Calculated properties

HSE06 gives Gd2MoO6 (space group I-42m) (P = 8 GPa) a net magnetic moment μ of 1.56 μ_B/atom.
SCAN+rVV10 gives Ru2Ge (space group P-62m) a ΔEf of -0.03 eV atom⁻¹.
HSE06 gives MgMnSe2 (space group P-4m2) (+1% equibiaxial strain in (001)) a me* of 0.17 m0.
SevenNet-0 (machine-learned potential) gives Al7Ir5 (space group P3m1) a cell volume per atom of 14.7 A^3/atom.
r²SCAN+SOC gives Ag2S2Sr (space group C2/c) (remark: doubtful: it includes the strain energy of another functional's geometry) a ΔEf of -1.03 eV atom⁻¹.
PBEsol predicts that orthorhombic beryllium silicon nitride (space group Pna2_1) (ε = -2.4% along [010], all other strain components zero) has an εs of 8.5.
SCAN gives TlSe-type GaInSe2 (I4cm starting geometry) a density of states N(E) averaged over approximately EF ± 0.4 eV of 0.138 states/eV per atom.
WC predicts that Mn2FePtNi2 (space group P3m1) has a density of states N(E) averaged over approximately EF ± 0.2 eV of 0.972 states/eV per atom, a degree of spin polarisation around EF of -35.08 % and a largest atomic spin magnetic moment of 3.409 μB.
LDA gives TiAl2 (space group I41/amd) (+1.5% biaxial strain in the (001) plane) a density of states N(E) averaged over approximately EF ± 0.4 eV of 0.470 states/eV per atom.
r²SCAN+D3(BJ) predicts that Cd2InSbO6 (space group R3) has a me* of 0.19 m0.
DSH predicts that Cr2GaInO8 (space group P-3m1) has a calculated smallest direct gap of 2.625 eV.
In the lab, Fe3Si (Fm-3m) shows a C12 of 156 GPa (single crystal, 293 K, ultrasonic), a C44 of 135 GPa (single crystal, 293 K, ultrasonic) and an ordered moment of 2.15 μB (Cu2MnAl type, for Fe, Fe II site). PBEsol gives Fe3Si (space group Fm-3m) an elastic stiffness coefficient c12 of 184.6 GPa, an elastic stiffness coefficient c44 of 163.8 GPa, a largest atomic spin magnetic moment of 2.485 μB and a polycrystalline Poisson's ratio ν (Hill average) of 0.288.
vdW-DF3-opt1 gives BaCuTe3Y (space group Cmcm) a ΔEf of -1.28 eV atom⁻¹.
HSE06 predicts that Al3GeMnSiY3 (space group P-6) (ferromagnetic) has a net magnetic moment μ of 0.34 μ_B/atom.
MS-B86bl predicts that Hg3Pd4Ta2 (space group C2/m) has a cell volume per atom of 16.9 A^3/atom.
As measured, CuAlS2 (I-42d) has a volume of 18.57 Å³/atom (diffraction). LDA predicts that chalcopyrite CuAlS2 (space group I-42d) has a cell volume per atom of 17.6 A^3/atom.
AM05 predicts that Au2In2C3 (space group R3m) has a ΔEf of 1.43 eV atom⁻¹.
PBEsol predicts that NaBSe2 (space group I-42d) has a ΔEf of -0.50 eV atom⁻¹.
optB88-vdW gives C12H32N2O9 (space group C2) a calculated Eg of 4.28 eV.
r²SCAN gives Pb4S6SeSn3 (space group Cm) (uniaxial strain ∥ [010]: +2%) an E_strain of 1.921 meV/atom and a longitudinal stress in uniaxial tension (+) or compression (−) of 1.195 GPa.
HSE06 predicts that Ag2NbO4Tl (space group I-42m) (at the lattice parameters of Na2TlNbO4) has a calculated Eg of 3.34 eV.
PBEsol+D4 predicts that KLi4Rb3Te4 (space group Amm2) has an energy relative to the I4mm ordering of 0.004 meV/atom.
SOGGA gives BaIrGe (space group P4/nmm) (remark: doubtful: it relaxed to a cell whose proportions differ from the given one's by over 8%) a ΔEf of -0.60 eV atom⁻¹.
PBEsol gives LaPd5 (space group F-43m) a lowest ω_opt(Γ) (< 0 if imaginary) of 53.44 cm^-1.